[PBEsol+DMFT] Sc₂FeVO₆ (R3): theoretical band gap = 0.6 eV
[DFT-PBEsol] Ti₃Ni₁₃ (P-6m2): a-axis lattice constant = 5.002 Å, lattice parameter c = 8.154 Å, density = 8.522 g/cm³, avg. NN distance rNN = 2.460 Å
[mBJ] silane (SiH₄) (I-43m): median optical transition energy = 11.47 eV
[HSE12s] HfZrCN (P4mm): density of states within about 0.2 eV of the Fermi energy = 0.155 states/eV per atom
[hybrid DFT (HSE06)] SnGeSi8 (Imm2): volume per atom = 22 Å³ per atom
[DFT (r2SCAN)] Ag3AsS4 (Pmn21), +6.75% shear strain between [100] and [010]: harmonic mean of the directional hole effective masses = 1.125 m₀, E_strain = 3.700 meV/atom, shear component of the stress tensor = 0.777 GPa
[OFR2] NiCo4Pd (P3m1), on the lattice of PtCo4Pd: theoretical band gap = 0.0 eV
[DFT (r2SCAN)] VGa (Cmcm): density of states within about 0.2 eV of the Fermi energy = 0.499 states/eV per atom, average band velocity magnitude at EF = 3.326 10⁵ m/s
[DFT (LDA)] MgNi2Ga (Pm-3m): density of states within about 0.4 eV of the Fermi energy = 0.547 states/eV per atom
[MS0] Ga₂Al₃N₃P₂ (R3m): E_f = -0.6 eV atom⁻¹
[PET-OMAD-S (machine-learned potential)] Ga₃B₃As₄Sb₂ (P3m1): elastic tensor component C44 = 44.11 GPa, Poisson's ratio (Voigt–Reuss–Hill average) = 0.250, empirical-model Hv = 7.562 GPa, aggregate compressional wave velocity VP = 5.187 km/s, vt (polycrystal) = 2.995 km/s, Debye temperature from elastic constants = 368.1 K
[HSE06+D3] C18H22Al2O4Se2 (P-1), at 4 GPa: volume per atom = 9 Å³ per atom; vs expt.: C18H22Al2O4Se2 (P-1) at ambient pressure: volume = 11.39 Å³/atom (163 K, diffraction)